Computed values

| formula | symmetry | system | theory | result | measured |
|---|---|---|---|---|---|
| orthorhombic Ga2Te3 (gallium(III) telluride) | Imm2 | - | r2SCAN | magnetic moment per atom 0.00 μ_B/atom | - |
| monoclinic Y5N4 | C2/c | - | r2SCAN | volumetric mass density 5.56 g/cc; decomposition energy ΔE_d (compound minus competing phases) 13 meV per atom; E_coh 6.15 eV atom⁻¹; Fermi-level density of states 0.21 per eV per atom | - |
| Ag4TeO5 | P-1 | (-131) surface | r2SCAN | γ_surf 0.70 J m⁻² | - |
| monoclinic Mn2Sc2Se5 | P2/c | - | r2SCAN+rVV10 | magnetic moment per atom 0.00 μ_B/atom | - |
| orthorhombic Pb2Ta2O7 (lead pyrotantalate) | Cmc2_1 | - | r2SCAN, harmonic | min ω_opt(Γ) (r2SCAN, < 0 if imaginary) 37 cm-1; maximum Γ-point phonon frequency ω_max (r²SCAN, no non-analytic term correction) 857 cm-1; softest cell-doubling zone-boundary phonon in r2SCAN (imaginary frequencies given as negative) 19 cm-1; phonon ω_min (r2SCAN, negative if imaginary, else 0) 0 cm-1; ω_max (r2SCAN) 893 cm-1; mean phonon wavenumber at the r²SCAN level 303 cm-1 | - |
| monoclinic Ni3(PO4)2 (nickel(II) phosphate) | P2_1/c | - | r2SCAN+U | shear modulus μ 43 GPa; Young's modulus (Y) 112 GPa | - |
| fcc iridium | Fm-3m | - | r2SCAN | bulk modulus K 380 GPa | bulk modulus = 383 GPa (fcc, powder, 300 K, diamond-anvil cell x-ray diffraction) |
| tetragonal FeIr | I4_1/amd | - | r2SCAN | bulk modulus K 244 GPa | - |